Task: estimate the PBE0@PBE result for cesium monoxide in R-3m (shear strain of +1.5% between the [0001] and [1-100] directions).
Answer: theoretical smallest direct gap 3.040 eV
As measured, unstrained Cs2O (R-3m) has a smallest direct gap of 2.2 eV (powder, 4.2 K, optical absorption).

Task: estimate the HSE06@PBE result for ordered In0.5Ga0.5P in P3m1 (biaxially strained by -1.5% in the (10-10) plane).
Answer: theoretical smallest direct gap 1.314 eV
As measured, unstrained In0.5Ga0.5P (alloy, F-43m) has a band gap of 1.85 eV (direct).